{"formula": "CdHg3Te6Zn2(010) surface", "sg": "Cm", "case": "13.4 Å film", "xc": "HSE06 hybrid DFT", "electron affinity (EA) [eV]": 4.0}
{"formula": "2H-tungsten(IV) telluride", "sg": "P6_3/mmc", "case": "free-standing 2D crystal, 2 layers", "xc": "HSEsol", "electron affinity (EA) [eV]": 3.6}
{"formula": "Cd3SeTe2", "sg": "Imm2", "case": "(010) surface, 6.9 Å film", "xc": "DFT (PBEsol)", "electron affinity (EA) [eV]": 4.0}
{"formula": "Ga2SeTe", "case": "free-standing 2D crystal", "xc": "DFT (PBEsol)", "remark": "doubtful", "electron affinity (EA) [eV]": 4.1}
{"formula": "γ-lithium aluminium oxide(001) surface", "case": "9.4 Å film", "xc": "HSE06@PBE", "electron affinity (EA) [eV]": 2.1}
{"formula": "ZrNBr (zirconium nitride bromide)", "case": "free-standing 2D crystal", "xc": "HSE06@PBE", "electron affinity (EA) [eV]": 3.8}
{"formula": "orthorhombic tridymite (SiO2)", "sg": "C2221", "case": "(110) surface, 4.4 Å film", "xc": "DFT (PBEsol)", "electron affinity (EA) [eV]": 2.9, "expt.": "SiO2 (amorphous): electron affinity = 0.9 eV (298 K)"}
{"formula": "corundum-type diindium trioxide(0001) surface", "sg": "R-3c", "case": "7.3 Å film", "xc": "DFT (PBEsol)", "electron affinity (EA) [eV]": 5.1, "expt.": "In2O3 (Ia-3): electron affinity = 4.5 eV"}
{"formula": "AlGa2Sb3(11-20) surface", "sg": "P3m1", "case": "4.4 Å film", "xc": "r2SCAN meta-GGA", "electron affinity (EA) [eV]": 3.8}
{"formula": "rock-salt BaTe", "sg": "Fm-3m", "case": "(110) surface, 4.9 Å film", "xc": "DFT (PBEsol)", "electron affinity (EA) [eV]": 2.2, "expt.": "BaTe (cubic, Fm-3m): electron affinity = 1.43 eV (298 K)"}
{"formula": "SSeW", "sg": "R3m", "case": "free-standing 2D crystal, 2 layers", "xc": "SCAN", "remark": "doubtful", "electron affinity (EA) [eV]": 3.4}
{"formula": "ZnGa2S4 (zinc gallium sulfide)", "case": "(101)-oriented slab, about 9 Å thick (on the ordered crystal's own axes), with Te for the outermost S", "xc": "HSE06@PBE", "electron affinity (EA) [eV]": 3.6}
{"formula": "AsIn2N(11-20) surface", "sg": "P3m1", "case": "7.7 Å film", "xc": "DFT (PBEsol)", "electron affinity (EA) [eV]": 4.5}
{"formula": "Al2O3", "sg": "R-3", "case": "(11-20) surface, 7.3 Å film", "xc": "DFT-LDA", "electron affinity (EA) [eV]": 4.2, "expt.": "Al2O3 (phase not stated): electron affinity = 1.35 eV"}
{"formula": "W2Mo2S7Se", "sg": "Pm", "case": "sheet, 2 layers", "xc": "r2SCAN meta-GGA", "remark": "doubtful", "electron affinity (EA) [eV]": 4.0}
{"formula": "monoclinic indium(II) selenide", "sg": "C2/m", "case": "free-standing 2D crystal, 4 layers", "xc": "HSE06 hybrid DFT", "electron affinity (EA) [eV]": 3.9, "expt.": "InSe (layered, R3m): electron affinity = 4.45 eV (few layers)"}